orthorhombic Ni2CoPtB2 (#42) / MACE-MPA-0 (machine-learned potential) (remark: without LO-TO splitting) / highest phonon wavenumber at q = 0 (without LO–TO splitting) 477 cm⁻¹
trigonal Zn2MgS2Se (#156) / PET-OMat-S+D3(BJ) (machine-learned potential) / C44 18.14 GPa / ν (Hill average) 0.337 / polycrystalline P-wave velocity 5.023 km/s / transverse acoustic velocity vT in polycrystalline form 2.492 km/s / θD^el 299.6 K
Nb2AlC MAX phase (P63/mmc), -2% biaxial strain in the (11-20) plane / PBEsol / strain perpendicular to the (11-20) plane 1.480 %
trigonal AlIn2As2P (#156), under an applied pressure of 3 GPa / MACE-MPA-0 (machine-learned potential) / V/N 25.3 A^3/atom
trigonal Al2TaTi5C4 (#156), +1.2% (0001) biaxial strain / PET-OMat-S (machine-learned potential) / E(ε) − E(0) 4.134 meV atom⁻¹ / half-trace of the in-plane stress tensor (compression negative) 4.220 GPa
fluorite-type LuH2 / PBEsol / D(E) averaged from about 0.2 eV below to about 0.2 eV above EF 0.192 states/eV per atom / average Fermi velocity 7.195 10⁵ m/s / direction-averaged Drude plasma frequency 5.130 eV / product of resistivity and electron mean free path, averaged over directions 13.74 10⁻¹⁶ Ω m²
monoclinic TiSiO4 (#13), under an applied pressure of 8 GPa / PBE (remark: doubtful) / mh* (harmonic average over directions) 1.606 m_0
tetragonal Ta2ScNa2O8 (#123) / PBE / V/N 15.3 A^3/atom
tetragonal Sc2YN3 (#123) / SCAN (remark: doubtful: it includes the strain energy of another functional's geometry) / E_f -2.09 eV/atom
diamond cubic Si (Fd-3m) / PBE / G_VRH 63.62 GPa / polycrystalline Young's modulus (Hill) 154.3 GPa / C11 154.8 GPa / C12 56.74 GPa / C44 75.75 GPa; vs experiment: shear modulus 66.6 GPa (isotropic aggregate from single-crystal elastic constants), Young's modulus 163 GPa, C11 166 GPa (diamond, ultrasonic wave propagation), C12 63.9 GPa (cubic, single crystal, 298 K), C44 79.6 GPa (cubic, single crystal, 298 K)
rhombohedral HgCdSeTe (#160) / Stillinger-Weber (force field) / V/N 30.7 A^3/atom
monoclinic Hg2Cd2SeTe3 (#6) / Stillinger-Weber (force field) / G_VRH 18.18 GPa / polycrystalline Young's modulus (Hill) 48.00 GPa
trigonal ordered AlP0.5Sb0.5 (#156), uniaxial [11-20] strain of -3% / PBEsol / length of lattice vector a 4.095 Å / cell length c 6.804 Å / mass per unit volume 3.547 g/cm³ / mean nearest-neighbour (NN) spacing 2.439 Å / minimum first-shell coordination distance d_min of Sb 2.577 Å / longest Sb–neighbour distance in the first coordination sphere 2.659 Å
hexagonal Co9Mg5Sb7 (#174) / r²SCAN (remark: doubtful: it includes the strain energy of another functional's geometry) / E_f 0.05 eV/atom
tetragonal PbCaTe2 (#123) / PBE / electron effective mass m* 0.14 m_0
trigonal Ga2InSb3 (#156) / PET-OMat-S (machine-learned potential) / bulk modulus 40 GPa
trigonal NbTi2N3 (#164) / LDA / D(E) averaged from about 0.2 eV below to about 0.2 eV above EF 0.472 states/eV per atom
RbMnF4 (P21/c) / PBE+U / net spin moment 0.67 μ_B/atom
rhombohedral SbBiNAs (#160) / LDA / V/N 21.1 A^3/atom
ZrSSe (P3m1), on the lattice of SnSSe / rev-vdW-DF2 / C33 34.98 GPa / C44 11.43 GPa
orthorhombic Ti2MgO5 (#59) / PBE / V/N 12.5 A^3/atom; vs experiment: Ti2MgO5 (Cmcm): volume 11.37 Å³/atom (diffraction)
triclinic Al2In4B2Sb3As5 (#1) / PET-OMAD-S+D3(BJ) (machine-learned potential) / G_VRH 27.73 GPa / polycrystalline Young's modulus (Hill) 72.84 GPa / energy difference ΔE with respect to the Amm2 ordered configuration 20.43 meV atom⁻¹ / ν (Hill average) 0.314 / Vickers hardness (empirical model) 4.187 GPa / polycrystalline P-wave velocity 4.298 km/s
zinc-blende GaN, -1.2% (110) biaxial strain / PW91 (remark: without LO-TO splitting) / highest phonon wavenumber at q = 0 (without LO–TO splitting) 578 cm⁻¹; vs experiment: unstrained GaN (F-43m): highest zone-centre phonon 552 cm⁻¹
rhombohedral Sc3YO6 (#146), uniaxial [0001] strain of +2.4% / PBEsol / average transverse strain -0.364 %
monoclinic TiZrGe4O12 (#5), +2.4% shear, axes [001] and [010] / WC / computed direct gap Eg,dir 3.117 eV
LaIrGe (I41md), +1.6% uniaxial strain along [001] / revTPSS / V/N 22.3 A^3/atom
monoclinic ordered Hf0.5Zr0.5O2 (#7) / PBEsol (remark: doubtful) / electron effective mass m* 1.76 m_0
monoclinic GaSc3YN5 (#8) / PET-OMAD-S (machine-learned potential) / bulk modulus 175 GPa
orthorhombic Zn2PdPt (#47), -2% (001) biaxial strain / PET-OMAD-S (machine-learned potential) / V/N 13.6 A^3/atom
B1 CsI / GW (G₀W₀@PBE) / computed electronic band gap 6.15 eV; vs experiment: CsI (Pm-3m): band gap 6.4 eV (host lattice of activated phosphor)
tetragonal NbZrBa2O6 (#123) / PBEsol / E_f -3.15 eV/atom
tetragonal PbYPTe (#123) / vdW-DF-cx / wavenumber of the lowest-lying optical phonon at the Brillouin zone centre (negative if imaginary) -52.12 cm⁻¹